In experiments on C10H16N4O4 (P21/c) at ambient pressure, the volume is 9.21 Å³/atom (150 K, diffraction).
Task: estimate the rVV10 result for monoclinic C₁₀H₁₆N₄O₄ [P2₁/c] (under 2 GPa pressure).
Answer: volume 8 Å³ per atom

Q: What does HSE06 give for TiNb3Ga4 [Pmm2] (+1% biaxial strain in the (001) plane)?
A: The calculated band gap is 0.0 eV.

Q: What does r2SCAN+SOC give for trigonal VPt₄Si₅ [P3m1]?
A: The volume is 16 Å³ per atom.

Q: What does PBEsol give for orthorhombic In₇Ge₅ [Pmm2]?
A: The formation energy is 0.1 eV per atom.

Q: What does PBEsol give for tetragonal Ba₂WCuO₆ [I4/mmm] (-1% biaxial strain parallel to (001))?
A: The net magnetic moment is 0.1 μB per atom.

Q: What does PBEsol give for triclinic MnZnF₄ [P1̄] (remark: not the ground state)?
A: The formation energy is -2.3 eV per atom.

Task: estimate the OFR2 result for monoclinic Mo₅Cr [C2/m] (-1% strain applied along the [010] axis).
Answer: density of states within about 0.2 eV of the Fermi level 0.623 states/eV per atom

Task: estimate the r2SCAN result for trigonal W₂IrCo₂Si₄ [P3m1].
Answer: density 10.02 g/cm³, mean distance to the nearest neighbour 2.366 Å, lattice constant a 3.959 Å, lattice constant c 9.648 Å and mean distance from the Ir site to its 8 nearest neighbours 2.483 Å

Q: What does HSE06 give for monoclinic Ba₂GeSe₂S₂ [P2₁/m]?
A: The formation energy is -1.6 eV per atom.

Task: estimate the PBEsol result for cubic Mg₆TiO₈ [Fm3̄m].
Answer: formation energy -2.9 eV per atom

Task: estimate the PBEsol result for CuNbSe3 [R-3].
Answer: reflectance at 589 nm 45.95 %, extinction coefficient at 589 nm 2.477, refractive index at 193 nm 1.928 and extinction coefficient at 193 nm 1.802

Q: What does HSE06+D3 give for OCl2 [I41/amd] (at 1 GPa)?
A: The volume is 22 Å³ per atom.

Task: estimate the PBEsol result for tetragonal Mn₂Hf₂CSi₂ [I4/mmm] (ferromagnetic (001) planes stacked antiferromagnetically).
Answer: net magnetic moment 0.0 μB per atom

Q: What does TM give for Ag6BiSbO8 [R3]?
A: The volume is 14 Å³ per atom.

Task: estimate the r2SCAN+D3(BJ) result for CTe2 [P42/mnm] (at 0.5 GPa).
Answer: shear modulus (Hill average) 2.79 GPa, Young's modulus (Hill average) 7.60 GPa, elastic constant C11 9.43 GPa, elastic constant C12 8.54 GPa and elastic constant C13 8.51 GPa

Q: What does GAM give for orthorhombic Fe₂CoNi₄ [Imm2]?
A: The net magnetic moment is 1.4 μB per atom.